GGA-PBEsol gives a TiMoSi2(010) slab (space group P2_1/m) (4.0 Å film) a calculated band gap of 0.00 eV.

HSE gives ScGa2AlO6 (space group R3) a calculated band gap of 5.46 eV.

GGA-PBE gives a TaNiAl2(100) slab (space group I-4m2) (3.8 Å film) a calculated band gap of 0.00 eV.

LDA (VWN) predicts that MgO (space group Fm-3m) has a calculated band gap of 4.68 eV. In the lab, MgO (Fm-3m) shows a band gap of 7.8 eV (direct).

r²SCAN predicts that the (10-10) face of cadmoselite (cadmium selenide) (3.8 Å film) has a calculated band gap of 2.09 eV. Measurements on bulk CdSe (P63mc) find a band gap of 1.74 eV (300 K).

LDA predicts that the (110) surface of RuCuAl2 (space group Cmme) (8.7 Å film) has a calculated band gap of 0.00 eV.

GGA-PBE predicts that a (001) thin film of ordered Zr0.5Ti0.5O2 (about 8 Å thick ({001} on the underlying tetragonal axes), with S for the outermost O) has a calculated band gap of 1.46 eV.

r2SCAN+D3(BJ) predicts that the (11-20) surface of KYS2 (space group R-3m) (10.1 Å film) has a calculated band gap of 2.39 eV. As measured, KYS2 (R-3m) has a band gap of 4.01 eV (doped, band edge in photoluminescence excitation).

PBE0@PBE predicts that the (10-10) surface of wurtzite CdTe (space group P63mc) (7.9 Å film) has a calculated band gap of 2.77 eV. As measured, CdTe (P63mc) has a band gap of 1.47 eV (film, UV-Vis absorption).

LDA gives the (100) surface of CsAg3S2 (space group C2/m) (14.6 Å film) a calculated band gap of 0.50 eV.

HSE06@PBE gives ordered Cs0.5Li0.5HO (space group Pm) a calculated band gap of 4.73 eV.

r²SCAN predicts that an ordered InP0.5As0.5(110) slab (space group I-42d) (12.9 Å film) has a calculated band gap of 1.15 eV.

LAK gives Al2GaAs3 (space group Cc) a calculated band gap of 2.12 eV.

LDA gives a two-dimensional structure of rhombohedral molybdenum disulfide (4 layers) a calculated band gap of 0.80 eV.

HSE06@PBE gives the (100) surface of In2PBr (space group Pmn21) (8.3 Å film) a calculated band gap of 0.99 eV.

GGA-PBE predicts that W2MoN3 (space group P-6m2) has a calculated band gap of 0.00 eV.

PBE+D4 predicts that the (100) surface of In5As3Sb2 (space group I-4m2) (8.9 Å film) has a calculated band gap of 0.66 eV. In the lab, InAs0.6Sb0.4 (random alloy without CuPt ordering, F-43m) shows a band gap of 0.12 eV (film, 13 K, photoluminescence).

WC predicts that Ba2SnO4 (space group I4/mmm) has a calculated band gap of 2.40 eV.

vdW-DF-cx gives an ordered In0.8Al0.2P0.4As0.6(100) slab (space group I-4m2) (6.3 Å film) a calculated band gap of 0.37 eV.

HSE predicts that an ordered SnS0.5Se0.5(11-20) slab (space group R-3m) (6.2 Å film) (remark: doubtful: the step to a band edge, which was taken from another method's bands, may not hold here) has a calculated band gap of 0.00 eV.

PBE+D3(BJ) predicts that cubic gallium phosphide has a calculated band gap of 1.66 eV. In experiments on GaP (F-43m), the band gap is 2.3 eV (p-type).

HSE06@PBE predicts that a (001) film of HfO2 (about 8 Å thick) has a calculated band gap of 4.77 eV.

PBE+D3(BJ) predicts that cadmium diarsenide (space group I4_122) has a calculated band gap of 0.38 eV. In experiments on it, the band gap is 1.0 eV (tetragonal).

GGA-PBEsol gives the (100) surface of HfZrSe4 (space group I-4m2) (5.3 Å film) a calculated band gap of 0.79 eV.

GGA-PBE predicts that a Ta2V(110) slab (space group I4/mmm) (4.5 Å film) has a calculated band gap of 0.00 eV.

LDA+U predicts that a two-dimensional structure of H2FeO2 (space group P-3m1) (1 layer) (remark: doubtful: the run may have ended in a false, metastable or unconverged electronic or spin state) has a calculated band gap of 0.00 eV.

HSEsol gives titanium trisulfide (space group P2_1/m) a calculated band gap of 1.05 eV. In the lab, it shows a band gap of 1.3 eV.

B3LYP gives a thortveitite-type cadmium pyrovanadate(110) slab (5.5 Å film) a calculated band gap of 4.36 eV.

GGA-PBE gives a full-Heusler MnCo2Si(110) slab (5.8 Å film) a calculated band gap of 0.00 eV. In experiments on bulk MnCo2Si (full-Heusler, Fm-3m), the band gap is 0 eV (metallic, no gap).

r²SCAN predicts that diamond cubic silicon has a calculated band gap of 0.79 eV. As measured, it has a band gap of 1.12 eV (cubic, 298 K).

HSE06@PBE gives B-tantalum pentoxide (space group C2/c) a calculated band gap of 5.01 eV. In experiments on Ta2O5 (phase not stated), the band gap is 3.9 eV.

rev-vdW-DF2 gives a two-dimensional structure of 2H-molybdenum ditelluride (space group P6_3/mmc) (4 layers) a calculated band gap of 0.81 eV. As measured, MoTe2 (P63/mmc) has an optical gap of 1.07 eV (film, 2 layers, room-temperature photoluminescence).